Mg2Zn2Si4P3N5 (P1, triclinic), +2% uniaxial strain along [100], other dimensions held / PBE / electron effective mass 0.59 m_e
HgPbSTe (P4/mmm), at 1.5 GPa / PBE (remark: doubtful: the average over energy may be far from the value at the Fermi level itself, and can even change the other way) / density of states within about 0.2 eV of the Fermi level 0.354 states/eV per atom
MnPtNi6 (Fm-3m, cubic) / PBEsol / density of states within about 0.2 eV of the Fermi level 1.189 states/eV per atom / spin polarisation near the Fermi level -41.18 % / largest spin moment on one atom 3.431 μB
Ca2BiNbO6 (P4/mmm, tetragonal) / optB86b-vdW / density of states within about 0.2 eV of the Fermi level 0.143 states/eV per atom
Cd3Zn3SSe5 (P3m1, trigonal) / Stillinger-Weber (force field) / lowest optical phonon at the zone centre (negative if imaginary) 35.01 cm⁻¹
K3NbO8 (I-42m, tetragonal) / HSE06@PBE / theoretical band gap 5.11 eV
wurtzite InN (P63mc), -0.75% biaxial strain in the (0001) plane / PBE / volume 15.9 Å³/atom [expt.: unstrained InN (P63mc): volume 15.39 Å³/atom (diffraction)]
MgCoF4 (Cmmm, orthorhombic) / PBEsol+U / largest spin moment on one atom 2.789 μB
ZnFeNiO4 (Imma, orthorhombic), +1% biaxial strain in the (100) plane / PBE / longest distance from Ni to its first shell of neighbours 2.112 Å / strain normal to the (100) plane -0.948 %
Ba2ScTaO6 (P4/mmm) / MS2 / theoretical band gap 1.18 eV [expt.: Ba2ScTaO6 (Fm-3m): band gap 4.66 eV (powder, diffuse reflectance)]
WMoSe4, sheet / PBE / ionization potential 5.20 eV
Ca2ZnO2Cl2 (I4/mmm, tetragonal), at 15 GPa / PBEsol+D3 / theoretical band gap 1.92 eV
Ga2AlN3 (Imm2) / PBE / theoretical band gap 2.27 eV [expt.: Ga2AlN3 (alloy, P63mc): band gap 4.09 eV (film, photoluminescence peak)]
NbP (P-6m2, hexagonal) / rSCAN / volume 15.9 Å³/atom
ordered PbS0.75Se0.25 (Pmmm, orthorhombic), -2.4% biaxial strain in the (001) plane / PET-OMat-S (machine-learned potential) / energy relative to the unstrained cell 9.185 meV/atom / mean in-plane stress, positive in tension -2.301 GPa
ordered W0.5Mo0.5S2 (P-6m2, hexagonal) / HSE06 / theoretical band gap 1.33 eV [expt.: W0.5Mo0.5S2 (alloy, P63/mmc): band gap 1.4 eV (photoluminescence at ambient conditions)]
In2AlP2Sb (I-4m2) / PET-MAD-S 1.6 (machine-learned potential) / volume 26.5 Å³/atom
Ta2Nb2VN5 (Imm2), at 6 GPa / PBE / density of states within about 0.2 eV of the Fermi level 0.424 states/eV per atom
Ca3O2Se (P-3m1, trigonal) / WC / volume 17.0 Å³/atom
CdZn2O3 (Cm, monoclinic) / PBEsol / volume 13.2 Å³/atom
ordered Zn0.5Hg0.5S0.75Se0.25 (R3m, rhombohedral) / MACE-MPA-0 (machine-learned potential) (remark: without LO-TO splitting) / highest zone-center phonon 299 cm-1
CaNbAsO6 (P312, trigonal) / SCAN / volume 12.5 Å³/atom
ordered Hg0.5Zn0.5Se0.5Te0.5 (R3m, rhombohedral), -3% biaxial strain in the (10-10) plane / SevenNet-l3i5 (machine-learned potential) / volume 29.4 Å³/atom
WPCl (P-6m2, hexagonal), on the lattice of WPBr / PBE+D3(BJ) / mean distance to the nearest neighbour 2.497 Å / mean distance from the Cl site to its 3 nearest neighbours 2.533 Å